Calculations on Cs3AgS (P63/mmc) with DFT (r2SCAN) yield an E_f of -0.58 eV per atom.
With DFT-PBE, we obtain for a two-dimensional crystal of TiSeTe an avg. NN distance r_NN of 2.629 angstrom, a separation of the outermost nuclei along the surface normal of 3.284 angstrom, an a-axis lattice constant of 3.641 angstrom and a Ti-site bond length averaged over the 6 nearest neighbours of 2.673 angstrom.
With PET-OMAD-S (machine-learned potential), we obtain for Ti₂HfCN₂ (Imm2, orthorhombic) (+1% [100] uniaxial strain) an energy relative to the unstrained structure of 1.320 meV atom⁻¹ and an applied uniaxial stress (σ > 0 for tension) of 4.127 GPa.
With DFT-PBEsol, we obtain for alpha-germanium (P = 2.5 GPa) (remark: doubtful: it includes the strain energy of another functional's geometry) an enthalpy with the R3̄ phase taken as zero of -71.52 meV atom⁻¹.
Calculations on ordered Sn₀.₅Ge₀.₅ (Pmma, orthorhombic) (-1.6% [100] uniaxial strain) with GFN1-xTB (tight binding) yield an average volume per atom of 28.2 Å³ per atom.
Calculations on the copper selenide Cu₃Se₂ (P4mm, tetragonal) with PET-OMAD-S (machine-learned potential) yield a lowest ω_opt(Γ) (< 0 if imaginary) of 70.21 cm-1.
Calculations on YTi₂Si₂Sb (P4mm, tetragonal) (P = 2 GPa) with DFT-PBE yield an average volume per atom of 19.7 Å³ per atom.
With PET-OMat-S (machine-learned potential), we obtain for Cd₃ZnSeTe₃ (R3m, rhombohedral) an E_f of -0.49 eV per atom.
With HSE06@PBE, we obtain for MgZnO2 (P-4m2) a computed lowest direct band-gap energy E_dir of 3.867 eV. As measured, MgZnO2 (alloy, P63mc) has a band gap of 4.5 eV (film).
Calculations on CsRbGe₂Cl₆ (P4/mmm, tetragonal) with HSE06@PBE yield a computed lowest direct band-gap energy E_dir of 1.198 eV.
With LDA+U, we obtain for Ta₃NbN₄O₄ (Cm, monoclinic) an average volume per atom of 13.1 Å³ per atom.
With DFT-PBEsol, we obtain for InGaSb2 (P3m1) (+2% uniaxial strain along [11-20], other dimensions held) a lowest ω_opt(Γ) (< 0 if imaginary) of 30.32 cm-1.